First-principles data

With r2SCAN, we obtain for PbSi3C2Ge2 (P3m1) a density of states within about 0.2 eV of the Fermi energy of 0.148 states/eV per atom.
With PBE, we obtain for Pt2PdNiSi4 (Pm) (-2.4% biaxial strain in the (100) plane) a density of states within about 0.2 eV of the Fermi energy of 0.284 states/eV per atom, an E_strain of 14.17 meV/atom and an average in-plane normal stress (+ tensile, − compressive) of -6.353 GPa.
Calculations on Fe3Co4Ni (Amm2) with LDA yield a density of states within about 0.2 eV of the Fermi energy of 1.108 states/eV per atom, an electron spin polarization in an energy window around E_F of -41.37 % and a maximum spin magnetic moment on a single atom of 2.350 μB.
With r2SCAN, we obtain for GaAlNAs (P-6m2) (remark: doubtful) a density of states within about 0.2 eV of the Fermi energy of 0.100 states/eV per atom.
Calculations on LaAg2 (P6/mmm) with PBEsol yield a density of states within about 0.2 eV of the Fermi energy of 0.872 states/eV per atom.
Calculations on face-centered cubic gold with PBE yield a density of states within about 0.2 eV of the Fermi energy of 0.292 states/eV per atom, a mean Fermi velocity ⟨v_F⟩ of 13.29 10⁵ m/s, a polycrystalline shear modulus in the Voigt-Reuss-Hill approximation of 19.84 GPa, a Hill Young's modulus E_H of 56.84 GPa, an elastic tensor component C11 of 155.7 GPa and an elastic tensor component C12 of 132.8 GPa. Measurements on it find a shear modulus of 28.2 GPa (polycrystal), a Young's modulus of 80 GPa (fcc, 293 K), a C11 of 186 GPa (single crystal, 298 K, adiabatic) and a C12 of 169.7 GPa (single crystal, 0 K).
Calculations on Au2NiSn (Fm-3m) with r2SCAN yield a density of states within about 0.2 eV of the Fermi energy of 0.540 states/eV per atom and a mean Fermi velocity ⟨v_F⟩ of 6.522 10⁵ m/s.
With PBE+rVV10L, we obtain for rock-salt indium mononitride (Fm-3m) (at 3 GPa) a density of states within about 0.2 eV of the Fermi energy of 0.010 states/eV per atom.
Calculations on cubic perovskite barium lead oxide with PBE (remark: doubtful) yield a density of states within about 0.2 eV of the Fermi energy of 0.116 states/eV per atom.
Calculations on ordered CdSe0.5Te0.5 (Amm2) with rSCAN yield a density of states within about 0.2 eV of the Fermi energy of 0.104 states/eV per atom.
With PBE, we obtain for NbO5W (I4mm) a density of states within about 0.2 eV of the Fermi energy of 0.278 states/eV per atom.
Calculations on BaCuHfO4 (I4mm) with LDA (remark: doubtful) yield a density of states within about 0.2 eV of the Fermi energy of 0.116 states/eV per atom.
Calculations on Al2CuIr (P4/mmm) (at 2 GPa) with PBE yield a density of states within about 0.2 eV of the Fermi energy of 0.273 states/eV per atom and a mean Fermi velocity ⟨v_F⟩ of 7.087 10⁵ m/s.
Calculations on AlGaBi2 (P4/mmm) with PBEsol yield a density of states within about 0.2 eV of the Fermi energy of 0.554 states/eV per atom.
With PBEsol, we obtain for Br2N2NbTi (P-6m2) a density of states within about 0.2 eV of the Fermi energy of 0.414 states/eV per atom.
With PBE, we obtain for AsHg2I (R3m) (+0.8% biaxial strain in the (0001) plane) a density of states within about 0.2 eV of the Fermi energy of 0.081 states/eV per atom, an E_strain of 1.022 meV/atom and an average in-plane normal stress (+ tensile, − compressive) of 0.545 GPa.
Calculations on IrRhAl2 (P4/mmm) (+2% biaxial strain in the (001) plane) with LDA yield a density of states within about 0.2 eV of the Fermi energy of 0.314 states/eV per atom, a mean Fermi velocity ⟨v_F⟩ of 4.107 10⁵ m/s, an E_strain of 12.38 meV/atom and an average in-plane normal stress (+ tensile, − compressive) of 7.474 GPa.
Calculations on BC8 germanium with GFN1-xTB (tight binding) yield a density of states within about 0.2 eV of the Fermi energy of 0.176 states/eV per atom and a ΔE relative to the 2H diamond structure of 130.3 meV/atom.
With PBE, we obtain for Ta2Nb4C3 (C2/m) (C2/m order with 44% unlike pairs) a density of states within about 0.2 eV of the Fermi energy of 0.341 states/eV per atom.
With PBEsol, we obtain for ordered W0.25Mo0.75 (P4/mmm) (+1.5% biaxial strain in the (001) plane, other dimensions held) a density of states within about 0.2 eV of the Fermi energy of 0.572 states/eV per atom, a mean Fermi velocity ⟨v_F⟩ of 4.752 10⁵ m/s and an average in-plane normal stress (+ tensile, − compressive) of 9.511 GPa.
Calculations on CrLa2N2O2 (P-6m2) (at 3 GPa) with PBEsol yield a density of states within about 0.2 eV of the Fermi energy of 0.182 states/eV per atom, an electron spin polarization in an energy window around E_F of 44.93 % and a maximum spin magnetic moment on a single atom of 1.947 μB.
With PW91, we obtain for CaHfIrO6Sr (I-4) a density of states within about 0.2 eV of the Fermi energy of 0.432 states/eV per atom, an electron spin polarization in an energy window around E_F of -55.48 % and a maximum spin magnetic moment on a single atom of 0.546 μB.
With PBEsol, we obtain for CrO2Pd delafossite (remark: not the ground state; doubtful) a density of states within about 0.2 eV of the Fermi energy of 0.359 states/eV per atom and an electron spin polarization in an energy window around E_F of 18.68 %.
Calculations on ordered Hf0.5Zr0.5N (P-3m1) (-0.75% uniaxial strain along [11-20]) with LDA yield a density of states within about 0.2 eV of the Fermi energy of 0.277 states/eV per atom, an E_strain of 1.059 meV/atom and an applied uniaxial stress (σ > 0 for tension) of -3.700 GPa.